First-principles data

Compound; Space group; System; measured; Theory; Remark; Result
ordered Si0.5Ge0.5; I-4m2, no. 119; using the SiSn cell parameters; -; revTPSS; -; "density of states N(E) averaged over approximately EF ± 0.2 eV 0.462 states/eV per atom; Fermi velocity averaged over the Fermi surface 11.48 10⁵ m/s"
TiFe2Al; P4/mmm, no. 123; biaxial ε∥ = -1.5%, (100) plane; -; vdW-DF2; -; cell volume per atom 12.7 A^3/atom
NbRu2Zn; Fm-3m, no. 225; using the WRu2Zn cell parameters; -; HSEsol; -; "C44 136.3 GPa; Poisson's ratio νH in the Hill approximation 0.330; longitudinal sound velocity vl (polycrystalline) 6.382 km s⁻¹; vt (polycrystal) 3.215 km s⁻¹; Debye temperature ΘD from the average sound velocity 449.2 K"
BiNiO3; R3m; -; BiNiO3 (P-1): ordered moment 1.76 μB (for Ni, 5 K, neutron powder diffraction); DFT (r2SCAN); -; "density of states N(E) averaged over approximately EF ± 0.2 eV 0.126 states/eV per atom; near-EF spin polarization 98.85 %; largest on-site spin moment 1.031 Bohr magnetons"
C4H10Se; P1, no. 1; -; -; HSE06+D3; -; average electron effective mass 1.04 mₑ
PtNiSi2; Pm, no. 6; -; -; LAK; -; density of states N(E) averaged over approximately EF ± 0.4 eV 0.271 states/eV per atom
C4H4S2; P21; -; -; r2SCAN+D3(BJ); doubtful; average electron effective mass 5.29 mₑ
TiCoPtZn; I-4m2; -; -; OFR2; -; magnetic moment 0.00 μB/atom
C20H13Br2N; P-1, no. 2; -; -; r2SCAN+D4; doubtful: it includes the strain energy of another functional's geometry; E_form -0.02 eV atom⁻¹
C38H40Cl6N6O2S2; P-1, no. 2; 2 GPa; -; rVV10; without LO-TO splitting; highest-frequency Γ mode without LO–TO splitting 3127 cm⁻¹
ordered Cd0.2Hg0.8S0.4Se0.6; Imm2, no. 44; -; -; hybrid DFT (HSE06); -; calculated lowest direct band-gap energy E_dir 0.318 eV
C10H10Br4; P2_1/c, no. 14; 6 GPa; -; MACE-MPA-0+D3(BJ) (machine-learned potential); without LO-TO splitting; highest-frequency Γ mode without LO–TO splitting 3196 cm⁻¹
Bi3RuFe2O9; C2/m; -; -; DFT (PBEsol); -; magnetic moment 0.45 μB/atom
Ti4Co3IrBi4; P-43m, no. 215; -; -; DFT-LDA; -; calculated bandgap energy 0.74 eV
Cd3Pb2Se3TeS; Cm, no. 8; -; -; DFT (r2SCAN); -; E_form -0.59 eV atom⁻¹
Hf3MnPd12; P4/mmm, no. 123; applied [001]–[110] shear of +1.5%; -; DFT (r2SCAN); doubtful: the result may have an error that comes from the set-up or the analysis; largest on-site spin moment 4.361 Bohr magnetons
Au6Si; R-3m, no. 166; -; -; hybrid DFT (HSE06); -; cell volume per atom 17.3 A^3/atom
Pb7Se3Te4; R-3m; +1.6% uniaxial strain along [0001]; -; DFT (r2SCAN); -; cell volume per atom 32.6 A^3/atom
ordered AlP0.25As0.25Sb0.5; I-42m, no. 121; -; -; hybrid DFT (HSE06); -; calculated bandgap energy 1.60 eV
C28H32HgO9; C2, no. 5; -; -; HSE06+D3; -; "mass density 1.823 g cm⁻³; average nearest-neighbor distance ⟨dNN⟩ 1.145 Å; unit-cell parameter a 29.79 Å; cell parameter along the b axis 5.781 Å; unit-cell parameter c 7.546 Å; conventional unit-cell parameter β 91.37 °"
K2LaRuO6; Fm-3m, no. 225; -; -; SCAN; -; density of states N(E) averaged over approximately EF ± 0.2 eV 0.473 states/eV per atom
Ta2CoIrGe2; Pmc2_1, no. 26; biaxial ε∥ = +1.2%, (100) plane; -; WC; doubtful: the average over energy may be far from the value at the Fermi level itself, and can even change the other way; density of states N(E) averaged over approximately EF ± 0.4 eV 0.449 states/eV per atom
ordered InSb0.5As0.5; P-4m2, no. 115; +0.5% uniaxial deformation along [110]; -; SevenNet-l3i5+D3(BJ) (machine-learned potential); -; "total energy per atom referenced to zero strain 0.075 meV/atom; uniaxial stress (tension positive) 0.154 GPa"
Hf2Pt3SSe9; Cm, no. 8; -; -; HSE06+D3; -; "mass density 8.202 g cm⁻³; average nearest-neighbor distance ⟨dNN⟩ 2.506 Å; unit-cell parameter a 22.33 Å; cell parameter along the b axis 3.690 Å; unit-cell parameter c 8.463 Å; conventional unit-cell parameter β 101.9 °"
Pb3SnSe2Te2; P4/mmm; -; -; r2SCAN+SOC; doubtful: it includes the strain energy of another functional's geometry; E_form -0.46 eV atom⁻¹
LaMn2; Fd-3m, no. 227; -; -; DFT (r2SCAN); not the ground state; E_form 0.15 eV atom⁻¹
Sr2GaNbO6; I4/m, no. 87; -; -; DFT (r2SCAN); -; cell volume per atom 12.3 A^3/atom
K2NaTa3O9; P-3m1; -2.4% biaxial strain in the (0001) plane, other dimensions held; -; DFT (PBEsol); -; "total energy per atom referenced to zero strain 23.79 meV/atom; mean biaxial stress (tension positive) -12.69 GPa"
Ti2W5; C2/m, no. 12; -1.6% uniaxial deformation along [010]; -; DFT (r2SCAN); -; "d_max from Ti to its first coordination shell 3.220 Å; average transverse strain 0.518 %"
CdAs2 (cadmium diarsenide); I4_122, no. 98; biaxial ε∥ = +1.6%, (100) plane; unstrained CdAs2 (I4122): hole mass 0.346 m_e (in the basal plane, cyclotron resonance); DFT (r2SCAN); doubtful; hole eff. mass (directional harmonic avg.) 0.209 mₑ
Au4MnSe4; I-42m; on the lattice of Au4MnTe4; -; hybrid DFT (HSE06); -; "density of states N(E) averaged over approximately EF ± 0.2 eV 0.412 states/eV per atom; near-EF spin polarization 42.03 %; largest on-site spin moment 4.463 Bohr magnetons"
CsUCuSe3; Cmcm, no. 63; -; -; DFT (PBEsol); -; magnetic moment 0.33 μB/atom